HSEsol gives Ni substituting for B in Mg3BN3 in P4/mmm (1 in 4) (remark: doubtful) a theoretical largest energy gap near the Fermi level of 0.859 eV.

DFT-PBEsol predicts that a Cs dopant on a K site in tetragonal perovskite KNbO3 (1/8 substitution) has a theoretical largest energy gap near the Fermi level of 1.554 eV and a theoretical gap between the highest occupied and lowest unoccupied levels of 1.554 eV.

DFT-HSE06 gives a Sb dopant on a Se site in Cd7S5Se2 in I-4m2 (1/4 substitution) a theoretical largest energy gap near the Fermi level of 0.852 eV and a theoretical gap between the highest occupied and lowest unoccupied levels of 0.000 eV.

DFT-HSE06 gives a Ge dopant on a Sb site (next to 2 S) in ordered Sb2S1.5Te1.5 in P1 (1/12 substitution) a theoretical largest energy gap near the Fermi level of 0.962 eV and a theoretical gap between the highest occupied and lowest unoccupied levels of 0.000 eV.

r2SCAN+D3(BJ)-ATM gives ScOF in P41212 a theoretical largest energy gap near the Fermi level of 4.802 eV and a theoretical gap between the highest occupied and lowest unoccupied levels of 4.802 eV.

DFT-HSE06 predicts that BaZrO3 in I4/mcm has a theoretical largest energy gap near the Fermi level of 4.728 eV and a theoretical gap between the highest occupied and lowest unoccupied levels of 4.728 eV. Experimentally, BaZrO3 (cubic perovskite, Pm-3m) has a band gap of 4.8 eV (powder, UV-visible spectroscopy).

DFT-r2SCAN predicts that a Sb dopant on a Mn site in Y2ZnMnO6 in C2/m (1/4 substitution) (remark: doubtful) has a theoretical largest energy gap near the Fermi level of 1.772 eV.

DFT-HSE06 gives a neutral Zn-on-Te antisite (site 4 of 4) in ordered ZnSe0.2Te0.8 in Cm (periodic cell with 30 atoms) a theoretical largest energy gap near the Fermi level of 1.103 eV and a theoretical gap between the highest occupied and lowest unoccupied levels of 1.103 eV.

DFT-HSE06 predicts that Sb substituting for Se in a sheet of Ga2SeS (1 in 8) has a theoretical largest energy gap near the Fermi level of 1.689 eV, a theoretical gap between the highest occupied and lowest unoccupied levels of 0.891 eV, a M_tot per cell of 1 μB and a maximum local spin moment of 0.257 μB.

DFT-PBEsol gives Ga3P2As in Cc a theoretical largest energy gap near the Fermi level of 1.323 eV and a theoretical gap between the highest occupied and lowest unoccupied levels of 1.323 eV.

HSE06+D3(BJ) gives ordered MoS1.5Se0.5 in R3m a theoretical largest energy gap near the Fermi level of 0.600 eV and a theoretical gap between the highest occupied and lowest unoccupied levels of 0.600 eV. As measured, MoS1.5Se0.5 (alloy, P63/mmc) has an optical gap of 1.79 eV (1 layer, photoluminescence).

PBEsol+U predicts that Pb substituting for Al in chalcopyrite CuAlS2 in I-42d (1 in 8) has a theoretical largest energy gap near the Fermi level of 1.397 eV and a theoretical gap between the highest occupied and lowest unoccupied levels of 0.000 eV. When undoped CuAlS2 (chalcopyrite, I-42d) is measured, the band gap is 3.49 eV.